DFT results

Sr2AsCl (#166) by PET-OMat-S (machine-learned potential) → elastic stiffness constant C44 15.01 GPa, Poisson's ratio (Hill) 0.236, isotropic aggregate VP 3.673 km/s, polycrystalline transverse sound velocity 2.159 km/s, Debye temperature from elastic constants 224.3 K
SnPb2STe2 (#164) by DFT (PBEsol) → elastic stiffness constant C44 47.91 GPa, Poisson's ratio (Hill) 0.254, isotropic aggregate VP 3.423 km/s, polycrystalline transverse sound velocity 1.967 km/s, Debye temperature from elastic constants 209.4 K
AuIr2Lu3Mg3 (#189) by PET-MAD-S 1.6 (machine-learned potential) → elastic stiffness constant C44 52.84 GPa, highest phonon frequency at q = 0 for the cell used in the calculation 320.6 cm-1, Poisson's ratio (Hill) 0.341, isotropic aggregate VP 3.547 km/s, polycrystalline transverse sound velocity 1.742 km/s, Debye temperature from elastic constants 215.0 K
Ni4CoFe5 (#123) by MEAM (force field) → elastic stiffness constant C44 84.15 GPa, Poisson's ratio (Hill) 0.337, isotropic aggregate VP 5.783 km/s, polycrystalline transverse sound velocity 2.869 km/s, Debye temperature from elastic constants 424.9 K
MgPtPdAl (F-43m) by DFT (PBEsol) → elastic stiffness constant C44 81.74 GPa, Poisson's ratio (Hill) 0.395
Ba2NH (P-3m1) by DFT (PBEsol) → elastic stiffness constant C44 18.75 GPa, Poisson's ratio (Hill) 0.258, isotropic aggregate VP 3.326 km/s, polycrystalline transverse sound velocity 1.899 km/s, Debye temperature from elastic constants 224.7 K
Fe4Ni5 (I4/mmm) by MACE-MPA-0 (machine-learned potential) → elastic stiffness constant C44 117.4 GPa, Poisson's ratio (Hill) 0.312, isotropic aggregate VP 5.841 km/s, polycrystalline transverse sound velocity 3.053 km/s, Debye temperature from elastic constants 451.4 K
AlCd2AgS4 (#121) by DFT (PBEsol) → elastic stiffness constant C44 26.46 GPa, highest phonon frequency at q = 0 for the cell used in the calculation 423.1 cm-1, Poisson's ratio (Hill) 0.369, isotropic aggregate VP 4.556 km/s, polycrystalline transverse sound velocity 2.073 km/s, Debye temperature from elastic constants 245.8 K
BaB2GeO6 (#148) by MACE-MPA-0 (machine-learned potential) → elastic stiffness constant C44 34.21 GPa, Poisson's ratio (Hill) 0.296
Cs2TeCl4Br2 (#139) by PET-OMat-S (machine-learned potential) → elastic stiffness constant C44 5.65 GPa, Poisson's ratio (Hill) 0.246, isotropic aggregate VP 2.039 km/s, polycrystalline transverse sound velocity 1.183 km/s, Debye temperature from elastic constants 117.1 K
WNb3 (#166) by PET-MAD-S 1.6 (machine-learned potential) → elastic stiffness constant C44 34.88 GPa, Poisson's ratio (Hill) 0.388, isotropic aggregate VP 4.107 km/s, polycrystalline transverse sound velocity 1.757 km/s, Debye temperature from elastic constants 227.8 K
Hf3Fe2In (P4/mmm) by PET-OMat-S (machine-learned potential) → elastic stiffness constant C44 42.93 GPa, Poisson's ratio (Hill) 0.309, isotropic aggregate VP 3.933 km/s, polycrystalline transverse sound velocity 2.069 km/s, Debye temperature from elastic constants 264.2 K
SrRbCl3 (#127) by PET-OMat-S+D3(BJ) (machine-learned potential) → elastic stiffness constant C44 7.66 GPa, Poisson's ratio (Hill) 0.313, isotropic aggregate VP 3.564 km/s, polycrystalline transverse sound velocity 1.861 km/s, Debye temperature from elastic constants 192.0 K
MgPt2Ga (P63/mmc) by PET-OMat-S (machine-learned potential) → elastic stiffness constant C44 33.34 GPa, Poisson's ratio (Hill) 0.364, isotropic aggregate VP 3.880 km/s, polycrystalline transverse sound velocity 1.793 km/s, Debye temperature from elastic constants 233.2 K
Ni4Fe5Mn (#99) by MEAM (force field) → elastic stiffness constant C44 77.70 GPa, Poisson's ratio (Hill) 0.342, isotropic aggregate VP 5.597 km/s, polycrystalline transverse sound velocity 2.745 km/s, Debye temperature from elastic constants 405.4 K
AlAg3Au4 (#123) by PET-OMat-S (machine-learned potential) → elastic stiffness constant C44 37.74 GPa, Poisson's ratio (Hill) 0.408, isotropic aggregate VP 3.201 km/s, polycrystalline transverse sound velocity 1.261 km/s, Debye temperature from elastic constants 163.9 K
Ga2In2AsSb3 (#156) by MACE-MPA-0 (machine-learned potential) → elastic stiffness constant C44 19.04 GPa, Poisson's ratio (Hill) 0.297, Vickers hardness predicted by an empirical model 3.243 GPa, isotropic aggregate VP 3.733 km/s, polycrystalline transverse sound velocity 2.007 km/s, Debye temperature from elastic constants 211.2 K
Ni2Rh2AsP (#99) by PET-OMat-S (machine-learned potential) → elastic stiffness constant C44 70.78 GPa, Poisson's ratio (Hill) 0.341, isotropic aggregate VP 5.729 km/s, polycrystalline transverse sound velocity 2.815 km/s, Debye temperature from elastic constants 403.0 K
Sn2Ir2Ca (#129) by PET-MAD-S 1.6 (machine-learned potential) → elastic stiffness constant C44 18.40 GPa, Poisson's ratio (Hill) 0.398, isotropic aggregate VP 3.846 km/s, polycrystalline transverse sound velocity 1.582 km/s, Debye temperature from elastic constants 192.0 K
Po3Bi2 (#166) by PET-MAD-S 1.6+D3(BJ) (machine-learned potential) → elastic stiffness constant C44 25.92 GPa, Poisson's ratio (Hill) 0.334
Rh3Cu4 (I4/mmm) by SevenNet-0 (machine-learned potential) → elastic stiffness constant C44 56.58 GPa, Poisson's ratio (Hill) 0.393
PdTiSi (#189) by PET-MAD-S 1.6 (machine-learned potential) → elastic stiffness constant C44 98.13 GPa, highest phonon frequency at q = 0 for the cell used in the calculation 385.6 cm-1, Poisson's ratio (Hill) 0.290, isotropic aggregate VP 6.397 km/s, polycrystalline transverse sound velocity 3.481 km/s, Debye temperature from elastic constants 471.7 K
GaMnLa3S7 (#173) by hybrid DFT (HSE06) (remark: not the ground state) → elastic stiffness constant C44 35.99 GPa, maximum atom-resolved spin moment 4.502 μ_B, Poisson's ratio (Hill) 0.278, isotropic aggregate VP 4.545 km/s, polycrystalline transverse sound velocity 2.521 km/s, Debye temperature from elastic constants 293.6 K
HgRb2GeSe4 (#121) by PET-OMat-S (machine-learned potential) → elastic stiffness constant C44 4.59 GPa, Poisson's ratio (Hill) 0.308, isotropic aggregate VP 2.359 km/s, polycrystalline transverse sound velocity 1.242 km/s, Debye temperature from elastic constants 130.7 K
HfTiCu (I4mm) by PET-OMat-S (machine-learned potential) → elastic stiffness constant C44 71.22 GPa, Poisson's ratio (Hill) 0.304, isotropic aggregate VP 4.432 km/s, polycrystalline transverse sound velocity 2.352 km/s, Debye temperature from elastic constants 303.9 K
SnFr2I4 (#139) by PET-MAD-S 1.6+D3(BJ) (machine-learned potential) → elastic stiffness constant C44 2.63 GPa, Poisson's ratio (Hill) 0.326, isotropic aggregate VP 2.052 km/s, polycrystalline transverse sound velocity 1.043 km/s, Debye temperature from elastic constants 93.39 K
Al3Cu2Ni2 (#160) by EAM (force field) (remark: doubtful: it relaxed to a cell whose proportions differ from the given one's by over 8%) → elastic stiffness constant C44 29.20 GPa, Poisson's ratio (Hill) 0.335, isotropic aggregate VP 4.484 km/s, polycrystalline transverse sound velocity 2.235 km/s, Debye temperature from elastic constants 312.0 K
Cu2TiGe (#123) by SevenNet-l3i5 (machine-learned potential) → elastic stiffness constant C44 53.38 GPa, Poisson's ratio (Hill) 0.347
Zn3CdSe3Te (#156) by Stillinger-Weber (force field) → elastic stiffness constant C44 22.63 GPa, Poisson's ratio (Hill) 0.315, isotropic aggregate VP 4.354 km/s, polycrystalline transverse sound velocity 2.265 km/s, Debye temperature from elastic constants 257.3 K
Ni4CoFe (#156) by PET-OMat-S (machine-learned potential) → elastic stiffness constant C44 59.02 GPa, Poisson's ratio (Hill) 0.313
HfZr2TiN4 (P4mm) by PET-OMat-S (machine-learned potential) → elastic stiffness constant C44 107.3 GPa, Poisson's ratio (Hill) 0.265, isotropic aggregate VP 7.119 km/s, polycrystalline transverse sound velocity 4.027 km/s, Debye temperature from elastic constants 591.0 K
Rb2MnF5 (P4/mmm) by hybrid DFT (HSE06) (remark: not the ground state) → elastic stiffness constant C44 8.60 GPa, maximum atom-resolved spin moment 3.769 μ_B, Poisson's ratio (Hill) 0.284, isotropic aggregate VP 3.308 km/s, polycrystalline transverse sound velocity 1.817 km/s, Debye temperature from elastic constants 223.8 K [measured: ordered moment 3.3 μB (for Mn, neutron powder diffraction)]